At the r2SCAN meta-GGA level, Ni3RuPt2 in C2/m, No. 12 (remark: doubtful) shows a formation energy from the elements of 0.0 eV/atom. At the MACE-MPA-0 (machine-learned potential) level, TaNbN2 in P-3m1, No. 164 (remark: without LO-TO splitting) shows a highest Γ-point phonon frequency of 496 cm⁻¹. At the SevenNet-0 (machine-learned potential) level, a neutral Ta-on-Mo antisite defect (TaMo) (site 1 of 2) in TaWMo2S8 in P3m1, No. 156 (36-site supercell, all Δμ = 0 relative to the elemental phases) (remark: doubtful: it includes the strain energy of another functional's geometry) shows a formation energy of -0.3 eV. At the DFT-LDA level, Al incorporated on the Si sublattice (AlSi) (site 1 of 2) in ScSi2TaO8 in I-4m2, No. 119 (16.7% Al substitution) (remark: doubtful: the moment doesn't fit the electron count, so bands are partly filled on this k-mesh) shows a total magnetic moment per cell of 0.744 μB and a largest on-site spin moment of 0.095 μB. According to optB88-vdW, the (010) Ti3CN2 surface in Immm, No. 71 (6.3 Å thick film) has a density of states N(E) averaged over approximately EF ± 0.2 eV of 0.313 states/eV per atom. According to HSE06@PBE, a two-dimensional (2D) nanosheet of Ga2TeSe in P3m1, No. 156 (layer count 1) (remark: doubtful) has a CBM depth below vacuum of 3.9 eV. Measurements on HgS (F-43m) find a volume of 25.05 Å³/atom (diffraction). According to GGA-PBE, wurtzite mercuric sulfide has a volume per atom of 27 A^3/atom. At the GGA-PBE level, the (11-20) GaAlInP3 surface in P3m1, No. 156 (4.0 Å thick film) shows a computed direct band gap of 2.179 eV. According to HSE06@PBE, the (100) θ-aluminium oxide surface (5.8 Å thick film) has an IP of 8.4 eV. At the r2SCAN meta-GGA level, the (111) CuNi3 surface in Pm-3m, No. 221 (8.1 Å thick film) shows a density of states N(E) averaged over approximately EF ± 0.2 eV of 1.016 states/eV per atom, a spin polarization around the Fermi energy of -75.04 % and a largest on-site spin moment of 0.704 μB. At the SCAN level, the (110) GeSiO4 surface in I41md, No. 109 (6.5 Å thick film) shows an IP of 8.9 eV. At the DFT-LDA level, Sb incorporated on the Mo sublattice (SbMo) (next to 6 Se) in Mo2SSe3 in P3m1, No. 156 (1 out of 8) (remark: doubtful: the moment doesn't fit the electron count, so bands are partly filled on this k-mesh) shows a total magnetic moment per cell of 0.884 μB and a largest on-site spin moment of 0.188 μB. According to HSE06@PBE, a sheet of In2SeS in P-3m1 (1 layer) has a computed direct band gap of 2.502 eV. At the RPBE level, the (100) TaV surface in P21/m, No. 11 (11.0 Å thick film) shows a work function Φ of 3.1 eV. At the GGA-PBEsol level, a neutral vacant B site (VB) (next to 4 N) in AlB2N2P in Imm2, No. 44 (calculated in a cell of 30 atoms) shows a density of states N(E) averaged over approximately EF ± 0.4 eV of 0.079 states/eV per atom. Experimentally, bulk PbSnS2 (Pnma) has an optical gap of 1.05 eV. At the DFT-LDA level, the (10-10) PbSnS2 surface in R-3m, No. 166 (5.9 Å thick film) shows a computed band-gap energy of 0.4 eV.